We ran DFT-LDA on CrCl3 (Pm-3m) (on the lattice of MoCl3) and found that its calculated band gap is 0.00 eV. Measurements on unstrained CrCl3 (monoclinic layered, C2/m) find an optical gap of 3.1 eV (optical transmission).
We ran HSE06 hybrid DFT on Ge2Sn4Se5Te (No. 156) (+1.5% shear strain between [1-100] and [11-20]) and found that its calculated band gap is 0.40 eV.